- ordered MgSe0.5Te0.5 [P3m1], (0001)-plane biaxial strain: -1%: r²SCAN ΔE vs. the undeformed cell 1.426 meV/atom, average in-plane stress (tensile positive) -0.766 GPa
- Mg3AlB8 [P6/mmm]: PET-OMAD-S (machine-learned potential) C44 57.77 GPa, Hill-averaged Poisson ratio 0.191, polycrystalline longitudinal sound velocity 10.68 km s⁻¹, polycrystalline transverse sound velocity 6.606 km s⁻¹, Debye temperature (elastic) 1036 K
- TiMo4AlC2 [P-6m2]: TM electronic DOS in a window of about ±0.2 eV centered on the Fermi energy 0.616 states/eV per atom
- Rb4HClBr2 [P2/m]: SOGGA minimum optical phonon frequency ω_min at the Γ point (imaginary modes negative) 34.22 cm-1
- Hg8SeTe7 [P-4m2]: r²SCAN enthalpy of formation -0.20 eV atom⁻¹
- rutile-type ZrO2 [P4_2/mnm]: HSEsol calculated E_g (direct) 5.245 eV; vs experimental value: ZrO2 (monoclinic, P21/c): smallest direct gap = 5.3 eV (electron energy loss spectroscopy)
- Ta2NbMo3 [P4/mmm]: r²SCAN electronic DOS in a window of about ±0.4 eV centered on the Fermi energy 0.719 states/eV per atom
- MoTe2 [P-6m2]: TPSS (remark: doubtful: it includes the strain energy of another functional's geometry) enthalpy of formation -0.26 eV atom⁻¹; vs experimental value: MoTe2 (P21/m): formation enthalpy = -0.2902 eV/atom (powder, 298.15 K, quoted from O'Hare and Hope)